Simulation summary

Q: What does HSE12 give for hexagonal AgScSn in P6_3mc?
A: The DOS near EF (about ±0.2 eV) is 0.123 states/eV per atom.

Q: What does GGA-PBEsol give for rhombohedral Cu6HgIr2Mg3 in R3m?
A: The B0 is 138 GPa.

Task: estimate the LDA result for trigonal Pt5S3Se5Te2 in P3m1.
Answer: DOS near EF (about ±0.4 eV) 0.302 states/eV per atom

Q: What does GGA-PBEsol give for monoclinic AlAs6BGa2Y2 in C2?
A: The highest zone-center phonon frequency of the computed cell is 501.6 cm⁻¹.

Q: What does HSE give for tetragonal AgAuH6K2 in I4/mmm?
A: The average volume per atom is 15.1 Å^3/atom.

Q: What does BEEF-vdW give for orthorhombic BiIZn in Cmcm (uniaxial strain ε = +1.6% along [001])?
A: The average volume per atom is 40.7 Å^3/atom.

Task: estimate the DSH result for orthorhombic BaMg2S3SeSr in Pmm2.
Answer: calculated electronic band gap 3.67 eV

Q: What does HSE give for tetragonal CdCo2P2 in I4/mmm (under biaxial strain of +1.5% in the (100) plane, other dimensions fixed)?
A: The lowest zone-center optical phonon frequency (negative if imaginary) is 113.3 cm⁻¹.

Q: What does GGA-PBEsol give for triclinic Ca2GeO10Si3 in P-1?
A: The average volume per atom is 10.4 Å^3/atom.

Task: estimate the PET-MAD-S 1.6 (machine-learned potential) result for trigonal Al2GaSb3 in P31m.
Answer: average volume per atom 29.3 Å^3/atom

Task: estimate the LDA result for cubic LiLuPdSn in F-43m (using the LiLuNiSn cell parameters) (remark: without LO-TO splitting).
Answer: highest-frequency Γ mode without LO–TO splitting 394 cm⁻¹

Q: What does rev-vdW-DF2 give for orthorhombic Al4InP5 in Imm2 (remark: doubtful)?
A: The effective mass of electrons is 0.35 m₀.

Task: estimate the BEEF-vdW result for monoclinic Au4CuMn in P2/m.
Answer: DOS near EF (about ±0.4 eV) 0.391 states/eV per atom, spin polarisation in the vicinity of the Fermi level -25.20 % and largest on-site spin moment 4.061 μB

Q: What does GGA-PBEsol give for tetragonal AlCoMn in P4/nmm?
A: The magnetic moment per atom is 0.51 μB/atom.

Experimentally, O4SnSr2 (Cmce) has an optical gap of 4.6 eV (roughly, at an unstated temperature, by optical absorption).
Task: estimate the DD-r2SCANH result for monoclinic O4SnSr2 in P2_1/m.
Answer: calculated electronic band gap 5.73 eV

Q: What does WC give for tetragonal Al2AsSb in I-42d (remark: doubtful: it includes the strain energy of another functional's geometry)?
A: The formation energy is -0.29 eV/atom.